How well do first-principles methods describe LaCrO3 (R-3c)?

Volume: calculated: CHGNet 0.3.0 (machine-learned potential) 12.27 Å³/atom; r2SCAN+U+rVV10 11.65 Å³/atom; r2SCAN 11.71 Å³/atom; r2SCAN+U 11.76 Å³/atom; PET-OMat-S (machine-learned potential) 12.22 Å³/atom; PBE 11.84 Å³/atom; PBEsol 11.37 Å³/atom; MACE-MPA-0 (machine-learned potential) 12.28 Å³/atom; SevenNet-0 (machine-learned potential) 12.23 Å³/atom | lab: 11.79 Å³/atom (diffraction)